Simulation summary

With r2SCAN+rVV10, we obtain for AuAlTe$_{2}$ (Ibam) a calculated density of 6.80 g/cc, a signed distance to the hull of all other phases (positive above) of 7 meV atom⁻¹ and a cohesion energy of 3.48 eV atom⁻¹. Calculations on BeZnSi$_{2}$As$_{4}$ (I-4) with r²SCAN yield a calculated density of 4.43 g/cc and a signed distance to the hull of all other phases (positive above) of 10 meV atom⁻¹. Calculations on HfZr$_{2}$N$_{4}$ (Pnma) with r²SCAN yield an enthalpy of formation of -1.8 eV atom⁻¹. With Boltzmann equation in r2SCAN, we obtain for ZnBe$_{2}$Te$_{3}$ (Imm2) (temperature: 300) a directionally averaged lattice contribution to the thermal conductivity at 300 K (DFT, r2SCAN) of 20.7 W m-1 K-1, a κ$_{lat}$ along the lowest-conductivity axis (T = 300 K, BTE, r²SCAN) of 18.23 W m-1 K-1, a ratio of maximum to minimum directional lattice thermal conductivity at 300 K from the Boltzmann transport equation with the r2SCAN functional of 1.33, an average phonon broadening relative to mode frequency at 300 K from the BTE with the r2SCAN functional of 0.56 % and a relative coherence contribution to the lattice thermal conductivity at 300 K (BTE, r2SCAN) of 0.34 %. Calculations on a (310)-oriented Nb$_{2}$CuSi$_{2}$ surface (P4/mbm) with r²SCAN yield a work function φ of 4.3 eV. With r²SCAN, we obtain for the (0001) surface of NaHgIn (P-6m2) a surface formation energy of 0.4 J m⁻². With r²SCAN, we obtain for AgCu2PS4 (Pmn21) a magnetic moment per atom of 0.0 Bohr magnetons per atom. Calculations on Ag$_{2}$InGaSe$_{4}$ (I-4) with r2SCAN+rVV10 yield a calculated lowest direct bandgap of 0.61 eV. Experimentally, AgGa0.5In0.5Se2 (alloy, I-42d) has a band gap of 1.4 eV (optical transmission edge). With HSE, we obtain for KAs (P212121) a calculated E$_{gap}$ of 1.3 eV. Calculations on Ca$_{2}$Au$_{10}$Bi$_{3}$ (R3m) with r2SCAN+rVV10 yield a magnetic moment per atom of 0.0 Bohr magnetons per atom. With r²SCAN, we obtain for a (010)-oriented Sc$_{4}$MgIn$_{3}$ surface (Pmma) a surface formation energy of 1.2 J m⁻². With DD-RSH-CAM, we obtain for pseudobrookite MgTi$_{2}$O$_{5}$ a calculated E$_{gap}$ of 6.0 eV. Experimentally, MgTi2O5 (Cmcm) has a band gap of 3.4 eV (pseudobrookite). Calculations on BeSO4 (I-4) with r2SCAN+rVV10 yield a mean atomic volume of 11 Å³/atom. As measured, it has a volume of 11.59 Å³/atom (diffraction). With r²SCAN, we obtain for B-phase VO$_{2}$ a magnetization of 0.34 T and an energy of the lowest non-ferromagnetic order relative to the ferromagnetic state of 10 meV per magnetic atom. Calculations on Cd$_{4}$ZnTe$_{5}$ (R3m) with Boltzmann equation in the hybrid HSE06 yield a wave-like tunneling fraction of κ$_{L}$ at 300 K from the Boltzmann transport equation with HSE06 of 2.22 %, a κ$_{ph}$ anisotropy ratio (max/min, 300 K, HSE06-BTE) of 1.04, a κ$_{L}$ along the lowest-κ direction at 300 K (HSE06, BTE) of 4.45 W m-1 K-1, a mean relative phonon linewidth at 300 K (BTE, HSE06) of 2.09 % and a directionally averaged HSE06 κ$_{L}$ at 300 K of 4.6 W m-1 K-1. Calculations on Zn3In2Te6 (C2) with r2SCAN+U yield a K$_{0}$ of 34 GPa.